First-principles data

Zn2SiTe4 [I-42m] was studied in PBEsol, where its atomic volume equals 29 Å³/atom.

Pb2HgO2Cl2 [C2/m, monoclinic] (+2.4% biaxial strain in the (010) plane) was studied in HSE06, where its photon energy at which the absorption coefficient reaches 10 μm⁻¹ equals 4.027 eV, its reflectance at 589 nm equals 14.83 %, its refractive index at 589 nm equals 2.252, its k (589 nm) equals 0.000, its refractive index at 193 nm equals 2.239 and its k (193 nm) equals 1.311.

HfZr3Mo2Si4 (hafnium zirconium molybdenum silicide) [Amm2, orthorhombic] (-2% biaxial strain in the (001) plane) was studied in r2SCAN+SOC (remark: doubtful: the average over energy may be far from the value at the Fermi level itself, and can even change the other way), where its average DOS within approximately ±0.2 eV of the Fermi level equals 0.308 states/eV per atom.

intermetallic GaSn [P-6m2, hexagonal] was studied in r2SCAN, where its atomic volume equals 23 Å³/atom.

Within LAK, CoNiW2P4 (cobalt nickel tungsten phosphide) [P-3m1, trigonal] is found to have a calculated E_g of 0.0 eV.

Ca2RhAlO6 (calcium rhodium aluminum oxide) [C2/m, monoclinic] was studied in SevenNet-0 (machine-learned potential), where its atomic volume equals 11 Å³/atom.

Experiment gives unstrained Li3GaN2 (Ia-3) a volume of 9.20 Å³/atom (diffraction). Li3GaN2 (lithium gallium nitride) [Ia-3, cubic] (-2% biaxial strain in the (110) plane) was studied in r2SCAN, where its atomic volume equals 9 Å³/atom.

Within PBEsol, HgZn3S2Se2 [Pmm2, orthorhombic] is found to have a calculated smallest direct gap of 0.627 eV.